{"compound": "MgLa₂Ni₂", "space_group": "P4/mbm", "system": "+1% biaxial strain parallel to (001)", "method": "DFT-PBEsol", "calculated band-gap energy [eV]": 0.00}
{"compound": "CuCo", "space_group": "P6̄m2", "method": "DFT-PBEsol", "electronic DOS in a window of about ±0.2 eV centered on the Fermi energy [states/eV per atom]": 1.045, "average Fermi velocity [10⁵ m/s]": 3.105, "spin polarization around the Fermi energy [%]": -66.82, "largest local magnetic moment (spin contribution) [μB]": 1.595}
{"compound": "TiSi4C5", "space_group": "Imm2", "method": "PET-MAD-S 1.6 (machine-learned potential)", "G_H [GPa]": 129.9, "E_Hill [GPa]": 322.4, "Hill-averaged Poisson ratio": 0.241, "aggregate compressional wave velocity V_P [km s⁻¹]": 10.63, "transverse wave speed c_T in a polycrystalline solid [km s⁻¹]": 6.211, "Debye temperature from elastic wave velocities [K]": 926.0}
{"compound": "MgZnPI", "space_group": "P3m1", "method": "DFT-PBEsol", "remark": "doubtful", "one-third of the trace of the high-frequency dielectric tensor": 6.253, "n_∞ (orientational average)": 2.501}
{"compound": "Au8O3S", "space_group": "P-42m", "system": "-0.8% biaxial strain in the (001) plane", "method": "r2SCAN+rVV10", "calculated smallest valence-to-conduction band gap at the same k-point [eV]": 0.695}
{"compound": "LiNi2Sn", "space_group": "Fm-3m", "method": "DFT-PBE", "V/N [Å³/atom]": 13.6, "expt.": "volume = 13.25 Å³/atom (diffraction)"}
{"compound": "ordered Sn₀.₅Ge₀.₅S₀.₅Se₀.₅", "space_group": "R3m", "method": "DFT-r2SCAN", "lowest zone-centre optic mode frequency (negative when imaginary) [cm^-1]": 57.29}
{"compound": "ordered AgTa₀.₅Nb₀.₅O₃", "space_group": "R3", "method": "MACE-MPA-0 (machine-learned potential)", "G_H [GPa]": 39.15, "E_Hill [GPa]": 106.2, "C11 [GPa]": 201.9, "C12 [GPa]": 103.2, "C13 [GPa]": 82.67, "C33 [GPa]": 176.9}
{"compound": "ZnSn₃O₄", "space_group": "I4mm", "method": "HSE06@PBE", "calculated band-gap energy [eV]": 1.89}
{"compound": "In₇P₄As₃", "space_group": "R3m", "method": "DFT-PBE", "V/N [Å³/atom]": 27.8}
{"compound": "TaVS₅", "space_group": "Amm2", "method": "DFT-PBEsol", "net magnetic moment μ [Bohr magnetons per atom]": 0.07}
{"compound": "rock salt magnesium selenide", "method": "HSE03", "calculated smallest valence-to-conduction band gap at the same k-point [eV]": 3.416, "expt.": "MgSe (zinc blende, F-43m): band gap = 4.05 eV (300 K)"}
{"compound": "valentinite (antimony sesquioxide)", "system": "+3% biaxial strain parallel to (001)", "method": "MACE-MPA-0 (machine-learned potential)", "strain energy E_s [meV/atom]": 5.365, "⟨σ_∥⟩ (tension positive) [GPa]": 1.409}
{"compound": "TaNb₂VN₄", "space_group": "R3m", "method": "DFT (LDA)", "electronic DOS in a window of about ±0.2 eV centered on the Fermi energy [states/eV per atom]": 0.607}
{"compound": "ScAl₅N₆", "space_group": "R3", "method": "DFT (LDA)", "remark": "doubtful", "m_h* (harmonic average over directions) [m₀]": 0.796}
{"compound": "InGaNSb", "space_group": "R3m", "system": "+1.6% biaxial strain parallel to (101̄0)", "method": "DFT-PBE", "length of lattice vector c [angstrom]": 20.36, "ρ_calc [g cm⁻³]": 5.827, "mean nearest-neighbour distance [angstrom]": 2.212, "shortest N–neighbor distance in the first coordination shell [angstrom]": 1.954, "longest N bond length in the first coordination shell [angstrom]": 1.954, "strain perpendicular to the (101̄0) plane [%]": -1.724}
{"compound": "PbTaVS6", "system": "sheet", "method": "DFT-PBEsol", "remark": "doubtful: it includes the strain energy of another functional's geometry", "enthalpy of formation [eV/atom]": -0.65}
{"compound": "YGa2AlN4", "space_group": "Pm", "method": "DFT-r2SCAN", "calculated band-gap energy [eV]": 1.77}
{"compound": "ordered InP₀.₄As₀.₆", "space_group": "Cm", "method": "DFT-PBEsol", "mean distance d_avg of the 4 nearest atoms from the In site [angstrom]": 2.601}
{"compound": "In₅NP₄", "space_group": "R3m", "method": "MACE-MPA-0 (machine-learned potential)", "K_0 [GPa]": 71}
{"compound": "HfSiC₂", "space_group": "P3m1", "method": "SevenNet-0 (machine-learned potential)", "enthalpy of formation [eV/atom]": -0.19}
{"compound": "MgPbSSe", "space_group": "R3m", "system": "-1.6% biaxial strain parallel to (112̄0)", "method": "DFT (LDA)", "electron band mass [m₀]": 0.26}
{"compound": "niobium hemicarbide", "space_group": "P3̄m1", "system": "-0.5% biaxial strain parallel to (0001)", "method": "DFT-PBEsol", "lowest zone-centre optic mode frequency (negative when imaginary) [cm^-1]": 156.7}
{"compound": "ZrTiO4", "space_group": "P-421m", "method": "DFT-PBEsol", "remark": "doubtful", "electron band mass [m₀]": 3.44}
{"compound": "MgZnO2", "space_group": "P3m1", "method": "SevenNet-0 (machine-learned potential)", "remark": "without LO-TO splitting", "highest optical phonon frequency at Γ [cm^-1]": 576}
{"compound": "CoNi4Si10", "space_group": "C2/m", "method": "DFT-r2SCAN", "calculated band-gap energy [eV]": 0.00}
{"compound": "zinc blende cadmium monosulfide", "method": "DFT (LDA)", "G_H [GPa]": 18.25, "E_Hill [GPa]": 50.02, "C11 [GPa]": 77.85, "C12 [GPa]": 57.53, "C44 [GPa]": 27.00, "expt.": "CdS (P63mc): Young's modulus = 45 GPa; CdS (hexagonal, P63mc): shear modulus = 15 GPa (polycrystal, 293 K)"}
{"compound": "ordered CuAlS₀.₅Se₁.₅", "space_group": "C2", "method": "DFT-PBE", "electron band mass [m₀]": 0.14}
{"compound": "MoV₃O₈", "space_group": "C2/m", "method": "DFT (LDA)", "electronic DOS in a window of about ±0.4 eV centered on the Fermi energy [states/eV per atom]": 0.671, "spin polarization around the Fermi energy [%]": 39.74, "largest local magnetic moment (spin contribution) [μB]": 1.159}
{"compound": "TaVN₂", "space_group": "P6̄", "method": "DFT-PBE", "V/N [Å³/atom]": 10.5}
{"compound": "Ni₃Al₅", "space_group": "P4/mmm", "system": "-1% biaxial strain parallel to (001)", "method": "DFT-PBEsol", "a [angstrom]": 3.800, "length of lattice vector c [angstrom]": 7.016, "ρ_calc [g cm⁻³]": 5.098, "mean nearest-neighbour distance [angstrom]": 2.535, "shortest Al–neighbor distance in the first coordination shell [angstrom]": 2.484, "longest Al bond length in the first coordination shell [angstrom]": 2.692}
{"compound": "ordered Sn₀.₅Ge₀.₂₅Si₀.₂₅O₂", "space_group": "Cmm2", "method": "DFT-PBE", "lowest zone-centre optic mode frequency (negative when imaginary) [cm^-1]": 137.6}